DFT results

We ran rev-vdW-DF2 on γ-Nb4N3 (space group I4/mmm) (remark: not checked against measurements) and found that its E$_{form}$ is -1.1 eV atom⁻¹.
When Pd$_2$Si (space group No. 189) is calculated with r2SCAN+rVV10//rev-vdW-DF2 (remark: counts from a falsely ferromagnetic state of an element), the E$_{form}$ is -0.7 eV atom⁻¹. In the lab, Pd2Si (P-62m) shows a formation enthalpy of -240 kJ/mol, or -0.828 eV/atom (298 K).
When D022 VAl$_3$ is calculated with optB88-vdW//rev-vdW-DF2, the E$_{form}$ is -0.3 eV atom⁻¹. Experiment gives VAl3 (I4/mmm) a formation enthalpy of -111 kJ/mol, or -0.288 eV per atom (at 298 K, by calorimetry).
When Hf$_3$Si$_2$ (space group No. 127) is calculated with rev-vdW-DF2, the E$_{form}$ is -0.8 eV atom⁻¹.
When FeB-type HfSi (space group No. 62) is calculated with RPBE//rev-vdW-DF2, the E$_{form}$ is -0.8 eV atom⁻¹. Measurements on it find a formation enthalpy of -0.737 eV/atom (298 K, listed as formation energy).
We ran RPBE//rev-vdW-DF2 on VBr$_2$ (space group No. 12) (remark: not checked against measurements; open d shells are described poorly without a U) and found that its E$_{form}$ (from solid V and Br₂ gas) is -0.9 eV atom⁻¹.
We ran rev-vdW-DF2 on β-WP$_2$ (remark: not checked against measurements) and found that its E$_{form}$ (from solid W and black phosphorus) is -0.4 eV atom⁻¹.
When Ru2Al3 (space group I4/mmm) is calculated with r²SCAN, the E$_{form}$ is -0.8 eV atom⁻¹.
We ran r2SCAN+rVV10//rev-vdW-DF2 on VF$_2$ (space group No. 136) (remark: not checked against measurements; has imaginary modes; open d shells are described poorly without a U) and found that its E$_{form}$ is -3.1 eV atom⁻¹.
When beta-MoB$_2$ is calculated with RPBE//rev-vdW-DF2 (remark: not checked against measurements), the E$_{form}$ is -0.4 eV atom⁻¹. Measurements on MoB2 (hexagonal, P6/mmm) find a formation enthalpy of -96.2 kJ/mol (298 K).
We ran RPBE on rescaled r2SCAN geometries on Ti2AlN (space group P63/mmc) and found that its E$_{form}$ is -1.1 eV atom⁻¹.
When Rh4Al13 (space group C2/m) is calculated with RPBE//rev-vdW-DF2, the E$_{form}$ is -0.6 eV atom⁻¹.
When CrB-type ZrSi is calculated with r2SCAN+rVV10//rev-vdW-DF2, the E$_{form}$ is -1.0 eV atom⁻¹. Measurements on ZrSi (phase not stated) find a formation enthalpy of -154.9 kJ/mol.
We ran rev-vdW-DF2 on tetragonal Mo5Si3 (space group I4/mcm) and found that its E$_{form}$ is -0.4 eV atom⁻¹. Experimentally, it has a formation enthalpy of -74 kcal/mol (298 K).
We ran rev-vdW-DF2 on WOCl$_4$ (space group No. 79) (remark: not checked against measurements; has imaginary modes) and found that its E$_{form}$ (from solid W and O₂ gas and Cl₂ gas) is -1.4 eV atom⁻¹.
We ran r2SCAN+rVV10//rev-vdW-DF2 on C40 VSi$_2$ and found that its E$_{form}$ is -0.5 eV atom⁻¹. When it is measured, the formation enthalpy is -122 kJ/mol, or -0.422 eV/atom (298 K, Knudsen effusion mass spectrometry).
When TaB$_2$ (space group No. 191) is calculated with RPBE on rescaled r2SCAN geometries, the E$_{form}$ is -0.6 eV atom⁻¹. Experiment gives it a formation enthalpy of -209.2 kJ/mol (hexagonal, 298 K).
When Mo2N (space group I41/amd) is calculated with r2SCAN+rVV10//rev-vdW-DF2 (remark: not checked against measurements; has imaginary modes), the E$_{form}$ is -0.4 eV atom⁻¹. In the lab, it shows a formation enthalpy of -81.89 kJ/mol, or -0.2829 eV/atom (powder, 298 K, combustion calorimetry).
We ran r2SCAN+rVV10//rev-vdW-DF2 on transjordanite (Ni$_2$P) (remark: not checked against measurements) and found that its E$_{form}$ (from solid Ni and black phosphorus) is -0.5 eV atom⁻¹.
When CuH (space group P63mc) is calculated with RPBE//rev-vdW-DF2 (remark: not checked against measurements), the E$_{form}$ is 0.2 eV atom⁻¹. In the lab, it shows a formation enthalpy of 5.1 kcal/mol, or 0.111 eV/atom (298 K).
When ZnI$_2$ (space group No. 142) is calculated with rev-vdW-DF2 (remark: not checked against measurements), the E$_{form}$ (from solid Zn and I₂ gas) is -0.8 eV atom⁻¹.
We ran optB88-vdW//rev-vdW-DF2 on Sc5Cl8 (space group C2/m) (remark: not checked against measurements; has imaginary modes; open d shells are described poorly without a U) and found that its E$_{form}$ is -2.0 eV atom⁻¹.
We ran rev-vdW-DF2 on ZrCl3 (space group P63/mcm) (remark: not checked against measurements; has imaginary modes; open d shells are described poorly without a U) and found that its E$_{form}$ is -1.9 eV atom⁻¹. As measured, ZrCl3 (phase not stated) has a formation enthalpy of -171 kcal/mol (298 K).
We ran r2SCAN+rVV10 on rescaled r2SCAN geometries on PtAl$_2$ (space group No. 225) and found that its E$_{form}$ is -0.9 eV atom⁻¹. Measurements on it find a formation enthalpy of -252 kJ/mol (quoted from the de Boer and Pretorius compilations).
When Ti3P-type Nb$_3$Si is calculated with optB88-vdW//rev-vdW-DF2, the E$_{form}$ is -0.4 eV atom⁻¹.
We ran RPBE//rev-vdW-DF2 on MoI$_3$ (space group No. 193) (remark: not checked against measurements; has imaginary modes; open d shells are described poorly without a U) and found that its E$_{form}$ (from solid Mo and I₂ gas) is -0.2 eV atom⁻¹.
When γ-CuBr (space group F-43m) is calculated with RPBE//rev-vdW-DF2 (remark: not checked against measurements), the E$_{form}$ (from solid Cu and Br₂ gas) is -0.2 eV atom⁻¹.
We ran r²SCAN on CoAl (space group No. 221) (remark: run without spin, though r2SCAN would give the crystal moments) and found that its E$_{form}$ is -0.6 eV atom⁻¹. Experiment gives CoAl (Pm-3m) a formation enthalpy of -110.5 kJ/mol (cubic, 298 K).
We ran rev-vdW-DF2 on B$_6$O (space group No. 166) (remark: not checked against measurements) and found that its E$_{form}$ (from α-boron and O₂ gas) is -0.7 eV atom⁻¹.
When WN (space group Pm-3m) is calculated with PBEsol on rescaled r2SCAN geometries, the E$_{form}$ is -0.5 eV atom⁻¹. As measured, WN (phase not stated) has a formation enthalpy of -24 kJ/mol.
When VAl$_{10}$ (space group No. 227) is calculated with RPBE//rev-vdW-DF2, the E$_{form}$ is -0.1 eV atom⁻¹.
When B1 ZrC is calculated with r2SCAN+rVV10//rev-vdW-DF2 (remark: not checked against measurements), the E$_{form}$ is -1.0 eV atom⁻¹. Experimentally, it has a formation enthalpy of -202.1 kJ/mol (cubic, NaCl-type).